First-principles data

Calculations on monoclinic Ti4Se5S3 in Pm, No. 6 with rVV10 yield a density of states within about 0.4 eV of the Fermi level of 0.338 states/eV per atom.

Calculations on α-MoO3 ((100)-plane biaxial strain: -0.8%) with r²SCAN+rVV10 yield a volume of 12 Å³/atom. Experimentally, unstrained MoO3 (Pnma) has a volume of 12.69 Å³/atom (diffraction).

Calculations on trigonal Al2LaScO6 in P-3m1, No. 164 with DFT-HSE06 yield a calculated band gap of 5.2 eV.

With DFT-HSE06, we obtain for wurtzite MgSe in P63mc a calculated smallest direct gap of 3.640 eV and a hole mass (harmonic mean over directions) of 0.591 m_e. As measured, MgSe (zinc blende, F-43m) has a band gap of 4.05 eV (300 K).

Calculations on La2Te2S in R-3m (+3% biaxial strain in the (0001) plane) with DFT (LDA) yield a hole mass (harmonic mean over directions) of 1.533 m_e.

With HLE17, we obtain for monoclinic PS3F in Pc, No. 7 ((100)-plane biaxial strain: +1.2%) a calculated band gap of 2.7 eV.

With r²SCAN+rVV10, we obtain for orthorhombic RuF2I2 in Cmmm, No. 65 (remark: not the ground state; doubtful: it relaxed to a cell whose proportions differ from the given one's by over 8%) a hole mass (harmonic mean over directions) of 0.899 m_e, a shear modulus (Hill average) of 11.37 GPa, a Young's modulus (Hill average) of 28.68 GPa, a largest spin moment on one atom of 1.559 μB and a Poisson's ratio (Hill average) of 0.261.

Calculations on orthorhombic NiCoHfSi2 in Cccm, No. 66 ((001)-plane biaxial strain: -1.2%) with AM05 yield a density of states within about 0.2 eV of the Fermi level of 0.605 states/eV per atom.

With mBEEF, we obtain for 1T-TiTe2 in P-3m1, No. 164 ((11-20)-plane biaxial strain: -2%) a density of states within about 0.2 eV of the Fermi level of 0.415 states/eV per atom and a mean Fermi velocity of 4.357 10⁵ m/s.

Calculations on W3MoSe8 in P-6m2 with HSE06+D3(BJ) yield a calculated smallest direct gap of 1.692 eV.

Calculations on triclinic C12H14MnN4O14 in P-1, No. 2 (P = 1 GPa) with rVV10 (remark: doubtful) yield a lowest optical phonon at the zone centre (negative if imaginary) of 65.04 cm⁻¹.

With HISS, we obtain for orthorhombic Cu3AgRu2 in Amm2, No. 38 (uniaxially strained by +3% along [001]) a calculated band gap of 0.0 eV.

Calculations on Ti2W5 in Fmmm (-2.25% biaxial strain in the (001) plane) with DFT-r2SCAN yield a lattice constant a of 3.099 Å, a lattice constant b of 4.408 Å, a lattice constant c of 31.99 Å, a density of 15.43 g/cm³, a mean distance to the nearest neighbour of 2.694 Å and a shortest distance from Ti to its first shell of neighbours of 2.694 Å.

Calculations on orthorhombic ZnBeSeTe in P222_1, No. 17 with PET-OMAD-S (machine-learned potential) yield an energy relative to the Pmm2 order of -1.620 meV/atom.

With DFT-PBEsol, we obtain for orthorhombic Ga4AuPdZr2 in Amm2, No. 38 a volume of 17 Å³/atom.

With PET-OMAD-S (machine-learned potential), we obtain for Hf2Sn in I4/mcm a volume of 22 Å³/atom.

With DFT-PBEsol, we obtain for Y3Ni4Pb4 in Immm a density of states within about 0.4 eV of the Fermi level of 0.701 states/eV per atom.

Calculations on orthorhombic CuRu4 in Immm, No. 71 ((001)-plane biaxial strain: +2.4%) with PET-OMat-S (machine-learned potential) yield a volume of 14 Å³/atom.

With DFT-r2SCAN, we obtain for orthorhombic Zn3Pt3Sc2Zr in Amm2, No. 38 an energy of formation of -1.0 eV/atom.

Calculations on tetragonal Pb2Pt2La in P4/nmm, No. 129 with DFT-r2SCAN yield a density of 12.73 g/cm³, a mean distance to the nearest neighbour of 2.851 Å, a lattice constant a of 4.776 Å, a lattice constant c of 10.79 Å and a mean distance from the Pb site to its first shell of neighbours of 2.743 Å.

Calculations on tetragonal InY4S3 in I4/mmm, No. 139 with DFT-r2SCAN yield a volume of 23 Å³/atom.

With DFT-HSE06, we obtain for beta-SnSe ((001)-plane biaxial strain: -1.5%) a calculated smallest direct gap of 0.677 eV and a hole mass (harmonic mean over directions) of 0.094 m_e. Experiment gives unstrained SnSe (orthorhombic (GeS-type, Pnma)) a smallest direct gap of 1.07 eV (single crystal, 20 K, photoreflectance). Experiment gives unstrained SnSe (orthorhombic, Pnma) a hole mass of 0.15 m_e (density-of-states).

With DFT-r2SCAN, we obtain for CoNi2Al3 in P-3m1 a bulk modulus of 183 GPa.

Calculations on PdNi2SnIn6 in Pm with DFT-PBEsol yield an energy of formation of -0.1 eV/atom.

With DFT-r2SCAN, we obtain for Zr2PtRu3Si4 in P-4m2 a density of states within about 0.2 eV of the Fermi level of 0.555 states/eV per atom.

With DFT-r2SCAN, we obtain for tetragonal AuCoBa2N in P4/mmm, No. 123 a calculated band gap of 0.0 eV.

With PBEsol+SOC, we obtain for MoCu3Co2 in P-6m2 (on the lattice of MoRu3Co2) a density of states within about 0.2 eV of the Fermi level of 1.021 states/eV per atom, a largest spin moment on one atom of 1.713 μB and a largest orbital moment on one atom, in size of 0.097 μB.

With HSE06+D3, we obtain for alpha-As2Te3 in C2/m (-0.8% biaxial strain in the (100) plane) a volume of 28 Å³/atom. In experiments on unstrained As2Te3 (C2/m), the volume is 28.45 Å³/atom (diffraction).

Calculations on tetragonal GaIn2BAs4 in I-42m, No. 121 with PBEsol0 yield a calculated smallest direct gap of 1.405 eV.

Calculations on orthorhombic Sr3BaSeTe3 in Amm2, No. 38 ((010)-plane biaxial strain: +1%) with mTASK (remark: doubtful) yield a mean electron mass of 0.39 m_e.

Calculations on rhombohedral In3Ra2BaSi3H3 in R3, No. 146 with LAK yield a mean electron mass of 0.34 m_e.

With DFT-r2SCAN, we obtain for Rh3Pb2S2 in R-3m (-0.8% biaxial strain in the (0001) plane) a lattice constant a of 5.703 Å, a lattice constant c of 14.05 Å, a density of 9.907 g/cm³, a mean distance to the nearest neighbour of 2.471 Å, a shortest distance from Rh to its first shell of neighbours of 2.317 Å and a longest distance from Rh to its first shell of neighbours of 2.317 Å. In experiments on unstrained Rh3Pb2S2 (R-3m), a = 5.696 Å (293 K, X-ray diffraction). In experiments on unstrained Rh3Pb2S2 (rhodplumsite, R-3m), the density is 9.85 g/cm³.